{"formula": "GdZnSi", "sg": "P-6m2", "case": "(11-20) surface, 6.1 Å film", "xc": "DFT-PBEsol", "N(E) within ~0.2 eV of EF [states/eV per atom]": 0.678, "spin polarization ratio near the Fermi energy [%]": -20.54, "largest local spin magnetic moment μ_spin [μB]": 6.867}
{"formula": "potassium sodium lithium telluride (KNaLi2Te2)", "sg": "Pmma", "xc": "SevenNet-l3i5 (machine-learned potential)", "V/N [Å³/atom]": 28.0}
{"formula": "(001)-oriented iron monoboride surface", "sg": "Pnma", "case": "slab thickness = 9.9 Å", "xc": "DFT-PBEsol", "N(E) within ~0.2 eV of EF [states/eV per atom]": 0.683, "spin polarization ratio near the Fermi energy [%]": -53.80, "largest local spin magnetic moment μ_spin [μB]": 1.982}
{"formula": "platinum palladium silicide (PtPdSi2)", "sg": "Pmc2_1", "xc": "SevenNet-0 (machine-learned potential)", "V/N [Å³/atom]": 15.3}
{"formula": "antifluorite diiridium phosphide", "xc": "PET-OMat-S (machine-learned potential)", "V/N [Å³/atom]": 14.6, "observed": "volume = 14.19 Å³/atom (diffraction)"}
{"formula": "Li-Zn compound LiZn5", "sg": "P-62m", "xc": "PET-MAD-S 1.6 (machine-learned potential)", "G_Hill [GPa]": 42.11, "isotropic Young's modulus in the Voigt–Reuss–Hill (VRH) scheme [GPa]": 104.7, "highest Γ-point phonon frequency of the simulation cell [cm^-1]": 414.3, "Poisson's ratio (Hill)": 0.243, "longitudinal wave speed cL in a polycrystal [km/s]": 4.304, "transverse sound velocity vt of the polycrystalline aggregate [km/s]": 2.508}
{"formula": "YIn2GaO6", "sg": "R3", "case": "neutral In vacancy (site 1 of 2), 40-atom cell, from the pure elements", "xc": "DFT-r2SCAN", "remark": "doubtful: it includes the strain energy of another functional's geometry", "formation enthalpy [eV]": 9.10}
{"formula": "gallium nitride", "case": "(10-10) slab, about 14 Å thick, with indium in place of the outermost gallium", "xc": "HSE06@PBE", "valence band maximum below the vacuum level [eV]": 5.56}
{"formula": "(110)-oriented ordered Zr0.5Ti0.5Si2 surface", "sg": "F222", "case": "slab thickness = 4.3 Å", "xc": "DFT-PBE", "electron work function [eV]": 3.57}
{"formula": "Ag-Cu compound AgCu6", "sg": "C2/m", "case": "(001)-oriented surface, slab thickness = 11.5 Å", "xc": "EAM (force field)", "surface formation energy [J m-2]": 1.65}
{"formula": "wurtzite cadmium selenide", "sg": "P6_3mc", "xc": "Stillinger-Weber (force field)", "V/N [Å³/atom]": 27.7, "observed": "volume = 28.05 Å³/atom (diffraction)"}
{"formula": "indium gallium oxide (InGaO3)", "sg": "P6_3/mmc", "case": "Cd on the Ga site, 1 out of 6", "xc": "DFT-r2SCAN", "total magnetic moment per cell [μB]": 1, "largest local spin magnetic moment μ_spin [μB]": 0.209}